In4GaAs2Bi3 (space group R3m) by r2SCAN meta-GGA (remark: without LO-TO splitting) => highest zone-center phonon 207 cm⁻¹
wurtzite BeS, ε_biax = -0.75% in the (11-20) plane by GGA-PBEsol (remark: without LO-TO splitting) => highest zone-center phonon 621 cm⁻¹
W2Co3Al (space group Cmmm), using the Ti2Co3Al cell parameters by r2SCAN meta-GGA (remark: without LO-TO splitting) => highest zone-center phonon 359 cm⁻¹
ordered Cd0.5Zn0.5Se0.75Te0.25 (space group Pm) by PET-OMAD-S (machine-learned potential) (remark: without LO-TO splitting) => highest zone-center phonon 207 cm⁻¹
MgIr3 (space group Imm2), ε_biax = -0.75% in the (001) plane by GGA-PBEsol (remark: without LO-TO splitting) => highest zone-center phonon 357 cm⁻¹
Cd2La2CuAgP4 (space group Cm), using the Mg2La2CuAgP4 cell parameters by r2SCAN meta-GGA (remark: without LO-TO splitting) => highest zone-center phonon 319 cm⁻¹
LaYCN2O2 (space group P3m1), pressurized to 15 GPa by HISS+SOC (remark: without LO-TO splitting) => highest zone-center phonon 2287 cm⁻¹
YAl2 (space group P6/mmm), ε_biax = -1% in the (0001) plane by r2SCAN meta-GGA (remark: without LO-TO splitting) => highest zone-center phonon 389 cm⁻¹
Pd7Sb (space group Fm-3m) by HSE06 hybrid DFT (remark: without LO-TO splitting) => highest zone-center phonon 222 cm⁻¹
ordered Ba0.5Sr0.5Zn2InGa (space group Amm2) by PET-OMat-S (machine-learned potential) (remark: without LO-TO splitting) => highest zone-center phonon 178 cm⁻¹
AgCuHfSe3 (space group Cmcm) by GGA-PBEsol (remark: without LO-TO splitting) => highest zone-center phonon 209 cm⁻¹
AuCN (space group P6mm) by r2SCAN+D3(BJ) (remark: without LO-TO splitting) => highest zone-center phonon 2280 cm⁻¹; vs lab value: highest zone-centre phonon 2236 cm⁻¹ (powder, infrared spectroscopy)
Ba2PdGa (space group R3m) by r2SCAN meta-GGA (remark: without LO-TO splitting) => highest zone-center phonon 157 cm⁻¹
ScZrRu2 (space group Fm-3m) by r2SCAN meta-GGA (remark: without LO-TO splitting) => highest zone-center phonon 262 cm⁻¹
Zr2AlC MAX phase (space group P63/mmc) by GGA-PBEsol (remark: without LO-TO splitting) => highest zone-center phonon 583 cm⁻¹
ordered In0.6Al0.4P0.4As0.6 (space group Imm2) by GGA-PBEsol (remark: without LO-TO splitting) => highest zone-center phonon 390 cm⁻¹